Computed values

According to SevenNet-0 (machine-learned potential), the Au-Pb-Ga compound AuPb2Ga2 (Aea2) has a volume per atom of 25.0 Å3/atom.
According to DFT-PBEsol, the lead ruthenium arsenide PbRuAs2 (R3m) has a computed band-gap energy of 0.00 eV.
At the DFT-PBE level, half-Heusler LuNiSb (F-43m) shows a volume per atom of 20.7 Å3/atom. When it is measured, the volume is 20.04 Å³/atom (diffraction).
At the SCAN level, Sn2SbAuTe5 (P3m1) shows an electronic DOS in a window of about ±0.2 eV centered on the Fermi energy of 0.561 states/eV per atom.
At the DFT-PBEsol level, the niobium molybdenum nitride NbMoN2 (P-3m1) (-1.5% biaxial strain in the (0001) plane) shows a volume per atom of 9.9 Å3/atom.
At the DFT-r2SCAN level, Al4P2AsSb (Pmm2) shows a computed band-gap energy of 0.82 eV.
According to PBE+D3(BJ), Na7LiB4O10 (P1) (remark: doubtful: it includes the strain energy of another functional's geometry) has a formation enthalpy of -2.14 eV atom⁻¹.
At the DFT (LDA) level, Sb (Pm-3m) shows a volume per atom of 28.3 Å3/atom. In experiments on it, the volume is 31.55 Å³/atom (diffraction).
At the DFT (LDA) level, a two-dimensional (2D) nanosheet of palladium tantalum selenide PdTa2Se5 (remark: doubtful) shows a WF of 5.26 eV.
At the DFT (LDA) level, ScInGaN3 (Imm2) (remark: doubtful: it includes the strain energy of another functional's geometry) shows a formation enthalpy of -0.91 eV atom⁻¹.
According to DFT-r2SCAN, the strontium hafnium zirconium oxide Sr3Hf2ZrO9 (P4/mmm) (-1.5% biaxial strain in the (001) plane) has an average electron effective mass of 0.51 m₀.
According to DFT-PBE, the tungsten vanadium oxide WVO4 (Cmmm) (+1% uniaxial strain along [010]) has a volume per atom of 10.9 Å3/atom.